Simulation summary

Q: What does r²SCAN+rVV10 give for Al₃KAs₂S₂ (I4̄m2, tetragonal)?
A: The volumetric mass density is 3.03 g/cm³, the energy relative to the most stable decomposition products is 73 meV/atom and the crystal binding energy relative to isolated atoms is 4.05 eV atom⁻¹.

Q: What does r2SCAN give for Dy₁₅H₄O₁₅F₁₁ (Cm, monoclinic)?
A: The cell volume per atom is 12.9 Å^3/atom.

Q: What does r2SCAN give for TiCoN₂ (I4̄2d, tetragonal)?
A: The magnetic moment per atom is 0.00 μB/atom.

Q: What does r²SCAN+rVV10, without spin-orbit coupling, over all directions give for LiMg₁₀O₁₀HF₂ (R3̄m, rhombohedral)?
A: The electron effective mass is 0.71 m_e.

Task: estimate the r²SCAN+rVV10 result for SbAs (P213).
Answer: theoretical band-gap energy 0.58 eV
In the lab, SbAs (R3m) shows a band gap of 0 eV (metallic, no gap).

Task: estimate the r²SCAN+rVV10 result for CaTe (P6₃/mmc, hexagonal).
Answer: volumetric mass density 4.33 g/cm³, energy relative to the most stable decomposition products 21 meV/atom and crystal binding energy relative to isolated atoms 4.26 eV atom⁻¹
In experiments on CaTe (B1, Fm-3m), the density is 4.33 g/cm³. In experiments on CaTe (Fm-3m), the cohesive energy is 662 kJ/mol, or 3.43 eV per atom (heats of formation).

Q: What does r2SCAN give for a Be₂Zn₂MgTe₅(102) slab (C2, monoclinic)?
A: The surface formation energy is 0.36 J/m².

Q: What does r²SCAN+rVV10 give for Zn4TeSe3 (P3m1)?
A: The elastic shear modulus is 28 GPa and the Young's modulus E is 72 GPa.

Task: estimate the r²SCAN0 result for ZrThO₄ (P2/c, monoclinic).
Answer: heat of formation -4.02 eV atom⁻¹

Task: estimate the r2SCAN result for Os₂Sc₃SrGe (P4/nmm, tetragonal).
Answer: heat of formation -0.60 eV atom⁻¹

Q: What does r2SCAN give for InHf2GeTe2 (P63/mmc)?
A: The heat of formation is -0.69 eV atom⁻¹.

Q: What does r2SCAN give for Co5AlTe2 (I4/mmm)?
A: The cell volume per atom is 17.6 Å^3/atom.

Q: What does r²SCAN+U ΔSCF, scaled to measurement give for YLuCaO₄ (Pnma, orthorhombic)?
A: The est. first 4f-to-5d transition energy of Ce(III) in absorption is 2.39 eV.

Task: estimate the r²SCAN+rVV10 result for an Ag₂LiSbS₄(110) slab (Pmn2₁, orthorhombic).
Answer: surface formation energy 0.31 J/m²

Task: estimate the r2SCAN result for the (112) surface of D022 HfAl3 (I4/mmm).
Answer: surface formation energy 1.64 J/m²

Task: estimate the HSE06 result for GeSi₂O₆ (C2/c, monoclinic).
Answer: cell volume per atom 10.9 Å^3/atom